At the DFT (LDA) level, alpha-oxygen (O) (initial structure: C2/m) shows a bulk modulus of 9 GPa. When it is measured, the bulk modulus is 3.6 GPa (at 8 K, from the isothermal compressibility).
According to TASK, C4H6N2O4 (No. 2) (P = 1 GPa) has a calculated smallest direct gap of 3.755 eV.
According to MS2, CS2 (P42/mnm) has a mean electron effective mass of 1.72 m_e.
According to r2SCAN+rVV10, hexagonal Ge2Bi2Te5 (-2.4% biaxial strain in (0001), no Poisson relaxation) has a mean electron effective mass of 0.14 m_e.
According to PBEsol+DMFT, GaCoLuO4 (No. 8) (P = 12 GPa) has a largest lasting moment of a d shell in the paramagnet of 2.846 μB and a largest instantaneous moment of a d shell of 2.874 μB.
At the DFT-PBEsol level, Al4Fe5Mn (No. 123) (remark: doubtful) shows a density of states within about 0.2 eV of the Fermi level of 1.132 states/eV per atom, a spin polarisation near the Fermi level of 35.39 %, a largest spin moment on one atom of 1.860 μB, a magnetocrystalline anisotropy (positive for an easy axis) of -0.018 meV/atom, a magnetocrystalline anisotropy per volume (positive for an easy axis) of -0.262 MJ/m³ and an orbital moment of the most magnetic element of 0.013 μB.
According to HSEsol, InGaO3 (P61) (-1% uniaxial strain along [0001]) has a calculated smallest direct gap of 3.559 eV. Experiment gives unstrained InGaO3 (β-Ga2O3 type, C2/m) a band gap of 3.3 eV (approximate).
According to GFN1-xTB (tight binding), Sn3Ge2Si7 (P3m1) (+2% biaxial strain in the (11-20) plane) has an energy relative to the unstrained cell of 7.586 meV/atom and a mean in-plane stress, positive in tension of 2.410 GPa.